Simulation summary

crystal, space group, system, lab value, method, remark, result
PtKS6I, "P312, #149", +0.75% (10-10) biaxial strain, -, MACE-MPA-0 (machine-learned potential), -, volume 30.3 Å³ per atom
ordered Hg0.5Zn0.5O, "P3m1, #156", -, -, MACE-MPA-0+D3(BJ) (machine-learned potential), -, formation energy -0.91 eV per atom
hexagonal Na3Sb, "P6_3/mmc, #194", -2.4% (11-20) biaxial strain, -, PBEsol, -, lowest optical phonon at the zone centre (negative if imaginary) 44.37 cm⁻¹
low cristobalite (SiO2), -, -, -, Tersoff (force field), -, lowest optical phonon at the zone centre (negative if imaginary) 10.99 cm⁻¹
BiCrO3, P4mm, -, "BiCrO3 (C2/c): ordered moment = 2.55 μB (for Cr, by neutron diffraction)", PBEsol, not the ground state, largest spin moment on one atom 2.711 μB
ordered Ge0.5Si1.5C3, "Cm, #8", +2% (001) biaxial strain, -, GFN1-xTB (tight binding), doubtful: it relaxed to a cell whose proportions differ from the given one's by over 8%, volume 10.8 Å³ per atom
InGa3N3As, Cm, -, -, PET-OMat-S (machine-learned potential), -, bulk modulus 106 GPa
1T-PdTe2, -, 3 GPa, -, SCAN, -, density of states within about 0.2 eV of the Fermi level 0.453 states/eV per atom; mean Fermi velocity 7.541 10⁵ m/s
AlCuTa, "Amm2, #38", -, -, EAM (force field), -, volume 15.2 Å³ per atom
Nb2SSe3, P3m1, -, -, vdW-DF, -, density of states within about 0.2 eV of the Fermi level 1.029 states/eV per atom
rutile SnO2, "P4_2/mnm, #136", +0.75% uniaxial deformation along [100], "unstrained SnO2 (rutile, P42/mnm): highest zone-centre phonon = 782 cm⁻¹ (single crystal, B2g, Raman active)", PW91, without LO-TO splitting, highest zone-center phonon 720 cm⁻¹
SnInK, "F-43m, #216", -, -, PBEsol, -, formation energy -0.12 eV per atom
γ′-AlNi3, -, +0.8% uniaxial deformation along [001], -, MEAM (force field), -, "energy relative to the unstrained cell 0.353 meV/atom; uniaxial stress, positive in tension 1.245 GPa"
ordered InSe0.75S0.25, "P3m1, #156", -, -, PBE+rVV10L, -, computed smallest direct gap 0.434 eV
BiLi2AsF12, "P-1, #2", +1% uniaxial deformation along [001], -, PBE, -, "energy relative to the unstrained cell -0.180 meV/atom; uniaxial stress, positive in tension 0.227 GPa"
Cu3CsS2, "P-3m1, #164", -4.5% uniaxial deformation along [1-100], -, PET-MAD-S 1.6 (machine-learned potential), -, volume 26.9 Å³ per atom
Pb2Cs2ClBr5, "Fmm2, #42", -2.4% (010) biaxial strain, -, SevenNet-l3i5 (machine-learned potential), -, "energy relative to the unstrained cell 4.977 meV/atom; mean in-plane stress, positive in tension -0.847 GPa"
SnSiO4, Cmmm, +2.25% shear strain between [001] and [010], -, LDA, without LO-TO splitting, highest zone-center phonon 848 cm⁻¹
Ni2Hf3Si3, "Cmcm, #63", -, -, LDA, -, density of states within about 0.4 eV of the Fermi level 0.482 states/eV per atom
NbO2, "C2/m, #12", +2.4% (100) biaxial strain, "unstrained NbO2 (tetragonal, I41/a): density = 5.9 g/cm³ (theoretical density)", r2SCAN, -, lattice constant a 12.99 Å; lattice constant b 3.960 Å; lattice constant c 7.002 Å; density 4.995 g/cm³; mean distance to the nearest neighbour 1.942 Å; longest distance from Nb to its first shell of neighbours 2.521 Å
Zr7NiSi8, Pm, -, -, r2SCAN, -, computed band gap 0.00 eV
TiZrSe3Te, -, two-dimensional crystal, -, WC, -, density of states within about 0.2 eV of the Fermi level 0.262 states/eV per atom
ZrHfGe2O8, "I-4m2, #119", -3% (001) biaxial strain, -, SevenNet-l3i5 (machine-learned potential), -, "energy relative to the unstrained cell 24.45 meV/atom; mean in-plane stress, positive in tension -11.43 GPa"
Cu2AgNi, "I-4m2, #119", -, -, r2SCAN, -, lattice constant a 3.709 Å; lattice constant c 7.346 Å; density 9.649 g/cm³; mean distance to the nearest neighbour 2.610 Å; shortest distance from Cu to its first shell of neighbours 2.610 Å; longest distance from Cu to its first shell of neighbours 2.623 Å